Simulation summary

When InGaZnO4 (space group R3m, no. 160) ((0001) in-plane biaxial strain of +0.8%) is calculated with DFT-PBE, the calculated band gap is 1.08 eV. Experiment gives unstrained InGaZnO4 (R-3m) a band gap of 3.27 eV (powder, optical gap).
When CGe4Si7 (space group Cm, no. 8) is calculated with DFT-PBEsol, the wavenumber of the lowest-lying optical phonon at the Brillouin zone centre (negative if imaginary) is 60.69 cm⁻¹.
We ran r2SCAN+rVV10 on BN (space group P-6m2, no. 187) and found that its calculated band gap is 4.89 eV. Experimentally, BN (P-6m2) has an optical gap of 6.04 eV (deep-UV cryogenic micro-photoluminescence of the exciton).
When Na2SiO3 (space group Cmc21) is calculated with r2SCAN+D4 (remark: doubtful), the directionally averaged hole effective mass (harmonic mean) is 3.275 m0.
We ran DFT-HSE06 on ScAl3N4 (space group Pm) and found that its calculated band gap is 4.94 eV.
We ran DFT-r2SCAN on YSc2Al3N6 (space group Amm2) and found that its effective mass of electrons is 0.43 m0.
When BeSc2P2S (space group P-6m2, no. 187) is calculated with SCAN, the directionally averaged hole effective mass (harmonic mean) is 0.433 m0.
When TaSiC2 (space group P3m1, no. 156) is calculated with DFT-PBEsol, the formation energy per atom is 0.01 eV atom⁻¹.
We ran DFT-PBE on WMo2Si6 (space group C222) (-0.8% uniaxial strain along [001]) and found that its mean atomic volume is 13.5 Å3/atom.
When Ga4PAs3 (space group Amm2) is calculated with GFN1-xTB (tight binding), the total energy with respect to the Pmm2-ordered phase is 0.135 meV per atom.
We ran RPBE on Ag2S (space group Cmcm, no. 63) ((001) in-plane biaxial strain of -1%) and found that its mean atomic volume is 22.9 Å3/atom. When unstrained Ag2S (P21/c) is measured, the volume is 18.90 Å³/atom (diffraction).
When Bi2SSeTe (space group R3m, no. 160) is calculated with DFT-HSE06, the calculated band gap is 1.29 eV.